| Crystal | Symmetry | Case | Theory | Remark | Result | experiment |
|---|---|---|---|---|---|---|
| KLi2AsBr6 | R-3 | - | PBEsol | - | lowest optical phonon at the zone centre (negative if imaginary) 56.42 cm⁻¹; mean electronic relative permittivity 3.670; long-wavelength refractive index (mean over directions) 1.916; birefringence (extraordinary less ordinary index) -0.295 | - |
| NaBaAgSnTe$_{3}$S | No. 1 | - | TASK | - | hole mass (harmonic mean over directions) 1.143 m_e | - |
| Sr$_{2}$Pb$_{4}$Te$_{5}$S | No. 12 | - | HSE06 | - | density 6.781 g/cm³; mean distance to the nearest neighbour 3.149 Å; lattice constant a 7.932 Å; lattice constant b 13.81 Å; lattice constant c 7.929 Å; β of the conventional cell 109.3 ° | - |
| BaCaBiBr | R-3m | - | TPSS | - | hole mass (harmonic mean over directions) 1.420 m_e | - |
| BaPb$_{2}$SnTe$_{4}$ | No. 123 | - | GW (G0W0 from r2SCAN) | - | computed smallest direct gap 0.896 eV | - |
| PdSi$_{2}$ | No. 225 | at the lattice parameters of NiSi$_{2}$ | HSE12+SOC | without LO-TO splitting | highest zone-center phonon 407 cm⁻¹ | - |
| CdZnSSe | R3m | -4.5% uniaxial strain along [0001] | PBE0 | - | computed smallest direct gap 2.488 eV | Cd0.5Zn0.5S0.5Se0.5 (wurtzite, P63mc): band gap = 2.45 eV (film, 300 K, optical transmission) |
| CdPbSSe | No. 187 | - | LDA | - | elastic Debye temperature 181.8 K | - |
| Mg$_{2}$ZnC$_{3}$N$_{6}$ | No. 12 | - | AM05 | - | mean electronic relative permittivity 3.794; long-wavelength refractive index (mean over directions) 1.948 | - |
| D022 niobium trialuminide | No. 139 | (110) biaxial strain, ε = -2.4% | SCAN+rVV10 | - | density of states within about 0.2 eV of the Fermi level 0.136 states/eV per atom; energy relative to the unstrained cell 20.72 meV/atom; mean in-plane stress, positive in tension -9.157 GPa | - |
| Be4TeO7 | F-43m | - | r²SCAN | doubtful: two programs disagree under PBEsol | computed band gap 2.38 eV | - |
| KCoO$_{2}$ | No. 129 | - | r2SCAN-L | not the ground state | volume 14.4 Å³ per atom | volume = 14.36 Å³/atom (diffraction) |